Computed values

GaMgRu in I4mm was studied in HSE06, where its electronic density of states near the Fermi level (within about 0.2 eV) equals 0.281 states/eV per atom, its average Fermi velocity equals 6.755 10⁵ m/s, its G_Hill equals 66.13 GPa, its aggregate Young's modulus Y (VRH) equals 159.4 GPa, its elastic stiffness constant C11 equals 215.3 GPa and its elastic stiffness constant C12 equals 86.65 GPa. ordered Na3GaAs1.5P0.5 in Cm was studied in PET-OMat-S (machine-learned potential), where its lowest optical-branch frequency at the BZ center (negative for an imaginary mode) equals 28.88 cm^-1. Within HISS, Ga2AsSb in P3m1 (+1.2% uniaxial strain along [11-20]) is found to have a calculated bandgap of 0.46 eV. Measurements on unstrained GaAs0.5Sb0.5 (alloy, F-43m) find a band gap of 0.81 eV. Within r2SCAN, Be2Hg2S5Zn in I-4m2 is found to have a lowest optical-branch frequency at the BZ center (negative for an imaginary mode) of 20.14 cm^-1, an ε_∞ (isotropic average) of 6.503 and a n_avg (long-wavelength limit, mean over directions) of 2.550. Within r2SCAN, Pt2SSe2Te in P3m1 (remark: doubtful: it includes the strain energy of another functional's geometry) is found to have a formation energy of -0.40 eV atom⁻¹. Within PBEsol, CCdHfSc2 in P4/mmm is found to have a K_0 of 117 GPa. Within r²SCAN+rVV10, YTaGa in P4/nmm (remark: doubtful: it includes the strain energy of another functional's geometry) is found to have a formation energy of -0.45 eV atom⁻¹. Within PBEsol, TlAsF6 in R-3m is found to have an ε_∞ (isotropic average) of 2.407, a n_avg (long-wavelength limit, mean over directions) of 1.552 and an optical birefringence (extraordinary minus ordinary) of 0.032. Au2Cl3HgI in P1 was studied in r2SCAN, where its calculated minimum direct energy gap equals 1.719 eV. Within r2SCAN, ordered Sn1.5Si1.5C in P3m1 is found to have an electronic density of states near the Fermi level (within about 0.2 eV) of 0.309 states/eV per atom. Within r2SCAN, Ti3Cu in I4/mmm is found to have a formation energy of 0.03 eV atom⁻¹. Within r²SCAN+rVV10, F6NiPb2 in P-3 (lattice fixed to that of Sn2NiF6) is found to have a maximum local spin moment of 1.748 μ_B. Within OFR2, hcp Ba (starting from hexagonal close packing) is found to have a mean atomic volume of 62.0 A^3/atom. Measurements on Ba (Im-3m) find a volume of 63.44 Å³/atom (300 K, diffraction). Within PBEsol, Au2SiBi2 in P21/m is found to have a density ρ of 11.55 g cm⁻³, an average distance from each atom to its closest neighbor of 2.599 angstrom, a lattice parameter a of 5.753 angstrom, a b-axis length of 3.885 angstrom, a unit-cell edge length c of 10.84 angstrom and a conventional-cell β of 94.67 deg. Within HISS, Ag2PbTe4Zn in I-42m is found to have a mean atomic volume of 32.7 A^3/atom. Within r²SCAN+D4, ordered Mg0.8Zn0.2S0.6Se0.4 in Cm is found to have a mixing energy relative to Zn5S3Se2 and Mg5S3Se2 in the Cm structure of 11.95 meV per atom.